compound; space group; case; theory; remark; volume per atom [Å³/atom]; measured
RhCu2Al4; I4/mmm; -; LDA; -; 14.1; -
Mg₂SiGeAs₄; I4̄, tetragonal; -; r²SCAN+rVV10; -; 23.8; -
Al₃Ga₂Sb₂As₃; Cm, monoclinic; -; PBEsol; -; 25.0; -
GaAl₂N₃; Cmc2₁, orthorhombic; -; r²SCAN-L; -; 10.7; -
In₂GaAsSb₂; Cm, monoclinic; -; r²SCAN; -; 24.7; -
Zr2As; P4/nmm; -; MACE-MPA-0 (machine-learned potential); -; 19.3; -
B8 baria; -; +2.4% strain applied along the [11̄00] axis; B3LYP; -; 21.5; -
Cd₅SSe₄; I4̄m2, tetragonal; -; r²SCAN+D3(BJ)-ATM; -; 27.8; -
CsKGaInCl₆; R3, rhombohedral; -; PET-MAD-S 1.6 (machine-learned potential); -; 29.9; -
K5H4F; R-3m; -; AM05; -; 22.0; -
Cs₂OsO₂Cl₄; C2/m, monoclinic; -; r²SCAN; -; 27.3; -
Zr3GeO8; Pmmm; -; SevenNet-0 (machine-learned potential); -; 12.5; Zr3GeO8 (I-42m): volume = 10.91 Å³/atom (diffraction)
zinc-blende magnesium selenide; -; biaxially strained by +1.2% in the (111) plane; MACE-MPA-0 (machine-learned potential); -; 27.5; -
CuAlSn; F4̄3m, cubic; -; PBEsol; -; 18.4; -
TaMo₃; P4/nmm, tetragonal; -; rSCAN; -; 16.2; -
Al5AsSb4; R3m; +3% uniaxial strain along [1-100]; HSE06; -; 28.5; -
Rb₃LaCl₆; R3̄, rhombohedral; -; HSE06; -; 39.0; -
Ti4NbMo3C4; R3m; -; HSE06; -; 12.7; -
AlB₃N₄; P4̄3m, cubic; at p = 8 GPa; GFN1-xTB (tight binding); -; 7.0; -
Pt₂CuAl₄; P4/mmm, tetragonal; -; PBEsol; -; 15.1; -
Zr₂Sb₂S; I4/mmm, tetragonal; -; PET-MAD-S 1.6 (machine-learned potential); doubtful: it relaxed to a cell whose proportions differ from the given one's by over 8%; 39.5; -
SnSi₇; R3, rhombohedral; -; SCAN0; -; 19.3; -
Sc₂GaAlN₄; P4/mmm, tetragonal; at p = 3 GPa; r²SCAN; -; 10.2; -
elemental nitrogen; P6₃/mmc, hexagonal; -; PBEsol+D3(BJ); -; 21.1; -